Calculated properties

Compound	Space group	experiment	Method	Bulk modulus [GPa]
ErPdBi	F-43m	-	vdW-DF-cx	92
2H-MoSe2	-	bulk modulus 45.7 GPa	vdW-DF3-opt2	51
rock-salt HfC	Fm-3m	bulk modulus 241 GPa (298 K)	BLYP	220
wolframite-type MgWO4	P2/c	bulk modulus 160 GPa (wolframite, powder, high-pressure x-ray diffraction)	vdW-DF-cx	140
chalcopyrite CuAlS2	-	bulk modulus 94 GPa (chalcopyrite)	PET-OMat, Reuss's bound at 300 K, on a structure that the potential relaxed and DFT didn't	80
pyrochlore Y2Ti2O7	Fd-3m	bulk modulus 204 GPa (high-pressure X-ray diffraction)	DFT (r2SCAN)	204
diamond cubic Si	-	bulk modulus 97.9 GPa (diamond, isothermal)	MS2	101
titanite-type CaSi2O5	C2/c	bulk modulus 178.2 GPa (single crystal, single-crystal X-ray diffraction to 5.9 GPa)	PBE+D3, Reuss's bound, as under hydrostatic pressure	162
zincblende HgSe	F-43m	bulk modulus 51.6 GPa (zinc blende, high-pressure elastic constant measurement)	HSEsol	56
paraelectric CsH2PO4	-	-	HSE06+D3	26
B2 CsI	-	bulk modulus 12.2 GPa	r²SCAN+rVV10, Reuss's bound at 300 K	12
rocksalt LaTe	-	bulk modulus 60.6 GPa	r²SCAN0	62
orthorhombic BeSiN2	-	-	vdW-DF3-opt2	226
BaSO4	Pnma	bulk modulus 58.9 GPa (barite)	DFT (r2SCAN)	58
antifluorite Na2S	Fm-3m	bulk modulus 49.4 GPa (antifluorite, isothermal, literature value used as model input)	optB86b-vdW	30
xenotime HoPO4	-	bulk modulus 152 GPa (zircon, single crystal, 300 K, high-pressure single-crystal XRD)	revTPSS, Reuss's bound, as under hydrostatic pressure	141
brownmillerite Ca2Fe2O5	-	-	revPBE+D3	122
zincblende CdS	-	CdS (wurtzite, P63mc): bulk modulus 62 GPa (298 K)	vdW-DF-cx	60
CrOCl	Pmmn	bulk modulus 29 GPa (orthorhombic FeOCl-type layered ambient phase, single crystal, single-crystal x-ray diffraction in diamond anvil cell)	r²SCAN+rVV10, Reuss's bound, as under hydrostatic pressure	32
Ni31Si12	P321	-	AM05	226
Zr2InC MAX phase	-	bulk modulus 127 GPa (MAX phase)	HSEsol	136
hcp Sc	P6_3/mmc	bulk modulus 56.6 GPa (hexagonal)	PET-OMat, Reuss's bound at 300 K, on a structure that the potential relaxed and DFT didn't	49
mcconnellite (CuCrO2)	-	bulk modulus 156.7 GPa (powder, high-pressure X-ray diffraction)	PBE+D3, Reuss's bound, as under hydrostatic pressure	134
GdPdBi	F-43m	-	vdW-DF3-opt2	81